1. monoclinic LiBO2, uniaxial strain ε = -0.75% along [001]: LDA calculated bandgap energy 5.64 eV [experimental value: unstrained LiBO2 (P21/c): optical gap = 7.56 eV (vacuum-UV transmission cutoff)]
2. ZnPbS2 (#187): rev-vdW-DF2 crystal density 5.047 g/cm3, average distance from each atom to its closest neighbor 2.475 Å, cell parameter a 3.880 Å, ⟨d_NN⟩ (S site, 3-fold coordination) 2.475 Å
3. Ge2Sb2Te5 (#8): PET-OMat-S (machine-learned potential) atomic volume 32.3 Å³/atom
4. K5LiSe3 (P-62m): GGA-PBEsol effective mass of electrons 0.29 m0
5. TiCoTe4 (P2/m): GGA-PBEsol ⟨d_NN⟩ (Co site, 6-fold coordination) 2.573 Å
6. ordered SrZr0.5Ti0.5O3 (#87), biaxial ε_∥ = -1.5%, (110) plane: GGA-PBE (remark: doubtful) directionally averaged hole effective mass (harmonic mean) 2.215 m0
7. rutile MnF2 (#136): GGA-PBE bulk elastic modulus 84 GPa [experimental value: bulk modulus = 89.44 GPa (rutile, 293 K, adiabatic, Hill average of single-crystal constants, pulse ultrasonic)]
8. ordered Cd0.5Mg1.5SnO4 (#44), shear strain of +0.75% between the [010] and [100] directions: PET-OMat-S (machine-learned potential) energy difference ΔE with respect to the unstrained lattice 0.090 meV per atom, shear stress 0.299 GPa
9. h-BN, P = 3 GPa: r²SCAN effective mass of electrons 0.46 m0
10. BaPSe3 (#14), uniaxial strain ε = +0.8% along [001]: PET-OMat-S (machine-learned potential) atomic volume 30.5 Å³/atom [experimental value: unstrained BaPSe3 (P21/c): volume = 28.68 Å³/atom (diffraction)]
11. ScGa2AlO6 (R3): GGA-PBE directionally averaged hole effective mass (harmonic mean) 2.140 m0, G_VRH 89.24 GPa, E_Hill 232.1 GPa, single-crystal elastic constant C11 343.2 GPa, single-crystal elastic constant C12 155.2 GPa
12. CrRu2Si (Fm-3m): GGA-PBEsol (remark: not the ground state) average Fermi velocity 1.290 10⁵ m/s, largest atomic spin magnetic moment 1.978 Bohr magnetons
13. WS2, atomically thin sheet: LDA electron affinity χ 3.96 eV
14. ordered MoS0.5SeTe0.5 (#8), uniaxial strain ε = +1.2% along [001]: PET-OMAD-S+D3(BJ) (machine-learned potential) atomic volume 19.2 Å³/atom
15. PbAu2Gd2 (#127): PBE+U ΔE_f -0.75 eV atom⁻¹
16. TaScSr2O6 (#123): GGA-PBEsol calculated bandgap energy 1.32 eV